Co3Cu2 (Immm) (-0.8% uniaxial strain along [100]) was studied in MEAM (force field), where its E(ε) − E(0) equals 0.440 meV/atom and its axial stress under uniaxial loading (tensile positive) equals -1.508 GPa.

Within PBE0, GaHF2 (P4/mmm, no. 123) (keeping the ScHF2 lattice) is found to have a theoretical direct gap Eg,dir of 2.137 eV.

Ta2NbN3 (tantalum niobium nitride) (P-6, no. 174) was studied in SevenNet-l3i5 (machine-learned potential) (remark: without LO-TO splitting), where its highest Γ-point phonon frequency equals 667 cm⁻¹.

Ga3PAsSb (P3m1) (on the lattice of In3PAsSb) was studied in DFT (PBEsol), where its mean distance to the closest neighbouring atom equals 2.604 Å and its mean bond length between the Ga site and its 4 nearest neighbours equals 2.672 Å.

Within DFT (PBE), L12 ZrIr3 (Pm-3m) is found to have an a-axis lattice constant of 3.976 Å, a ρ of 17.65 g/cm^3 and a mean distance to the closest neighbouring atom of 2.811 Å. Experimentally, it has a = 3.94 Å (diffraction).

Within HSE06 hybrid DFT, HfTi3O8 (hafnium titanium oxide) (Cmmm, no. 65) is found to have a theoretical band gap of 3.5 eV.

Fe2Co2PtNi (P4/mmm) was studied in TPSS, where its density of states within about 0.2 eV of the Fermi energy equals 0.809 states/eV per atom, its spin polarisation of the electronic states near the Fermi level equals -63.83 % and its largest atomic spin magnetic moment equals 2.795 Bohr magnetons.

cubic potassium niobate ((001) biaxial strain, ε = +3%) was studied in DFT (PBE), where its minimum optical phonon frequency ω_min at the Γ point (imaginary modes negative) equals -356.1 cm⁻¹.

the Fe-Co-Pt compound Fe2Co2Pt3 (I4mm, no. 107) was studied in DFT (PBE), where its ρ equals 14.46 g/cm^3, its mean distance to the closest neighbouring atom equals 2.567 Å, its a-axis lattice constant equals 2.733 Å, its length of lattice vector c equals 25.04 Å and its mean bond length between the Pt site and its 12 nearest neighbours equals 2.736 Å.

Within PW91, the In-Al-Bi compound InAlBi2 (Amm2, no. 38) is found to have a minimum optical phonon frequency ω_min at the Γ point (imaginary modes negative) of 24.25 cm⁻¹.

TiIrNi2Si8 (titanium iridium nickel silicide) (Cmmm, no. 65) was studied in DFT (PBEsol), where its volume equals 14 Å3/atom.

Within GFN1-xTB (tight binding), GaAlP2 (gallium aluminum phosphide) (P3m1, no. 156) (under uniaxial strain of +1.5% in the [0001] direction) is found to have an E(ε) − E(0) of 2.000 meV/atom and an axial stress under uniaxial loading (tensile positive) of 1.934 GPa.

YIn2GaO6 (yttrium indium gallium oxide) (R3, no. 146) was studied in DFT (PBEsol), where its volume equals 12 Å3/atom.

L12 TiPt3 (Pm-3m) was studied in MEAM (force field), where its minimum optical phonon frequency ω_min at the Γ point (imaginary modes negative) equals 126.0 cm⁻¹.

Within optB86b-vdW, delta-MgB2H8 ((100) biaxial strain, ε = +1%) is found to have an electron effective mass of 0.63 m₀.

Within AM05, L12 AuCu3 (Pm-3m) is found to have a volume of 13 Å3/atom. When AuCu3 (Pm-3m) is measured, the volume is 13.08 Å³/atom (diffraction).

alpha-tantalum was studied in DFT (PBE), where its bulk modulus B equals 195 GPa. Experiment gives it a bulk modulus of 196 GPa (bcc).

Within revPBE, Ir2GeSi2 (I4/mmm, no. 139) ((001) plane strained biaxially by +2.25%, remaining dimensions unchanged) is found to have a theoretical band gap of 0.0 eV.

NbAg7 (Im-3m) was studied in DFT (PBE), where its minimum optical phonon frequency ω_min at the Γ point (imaginary modes negative) equals -55.28 cm⁻¹.

YLuCl6 (yttrium lutetium chloride) (C2, no. 5) (under uniaxial strain of -0.5% in the [100] direction) was studied in PBE+D3(BJ), where its longest center-to-vertex distance in the Cl coordination polyhedron equals 2.643 Å and its mean ε_trans equals 0.160 %.

Within PBE+U, Ni5B3O9F (Cm, no. 8) is found to have a net magnetic moment μ of 0.3 Bohr magnetons per atom.

InBAs2 (P-4m2, no. 115) ((001) biaxial strain, ε = +4.5%) was studied in DFT (PBE), where its lattice strain perpendicular to the (001) planes equals -3.282 %.

Within DFT-LDA, WZ indium arsenide is found to have a minimum optical phonon frequency ω_min at the Γ point (imaginary modes negative) of 37.40 cm⁻¹.

Within DFT (PBE), In2Ga3As5 (indium gallium arsenide) (Imm2, no. 44) is found to have a volume of 26 Å3/atom.